First-principles data

Calculations on LaFeCN (P4/nmm, No. 129) (pressure: 15 GPa) with OFR2 yield a V/N of 11 A^3/atom.
Calculations on L12 TiCo3 (biaxial ε_∥ = +1.5%, (110) plane) with PET-OMat-S (machine-learned potential) yield a V/N of 12 A^3/atom. When unstrained TiCo3 (Pm-3m) is measured, the volume is 11.38 Å³/atom (diffraction).
With B3PW91, we obtain for NaInCr2O8 (C2/m) (on the lattice of NaGaCr2O8) a calculated VBM–CBM gap of 4.1 eV.
With hybrid DFT (HSE06), we obtain for KZnCoH6 (P312, No. 149) (pressure: 10 GPa) a calculated VBM–CBM gap of 2.4 eV.
With rev-vdW-DF2, we obtain for ScPS4 (P-1) (-1.5% biaxial strain in the (001) plane) a V/N of 21 A^3/atom.
Calculations on Mg2Al2S3Te2 (P-3m1) with MACE-MPA-0+D3(BJ) (machine-learned potential) yield a lowest zone-center optical phonon frequency (negative if imaginary) of 31.85 cm⁻¹.
Calculations on ZrNb2VN4 (P2/m, No. 10) (ferromagnetic (100) planes stacked antiferromagnetically) with DFT (PBEsol) yield a calculated VBM–CBM gap of 0.0 eV.
Calculations on Zr3Pd2Si3 (Cmcm, No. 63) with PET-OMat-S (machine-learned potential) yield a V/N of 17 A^3/atom.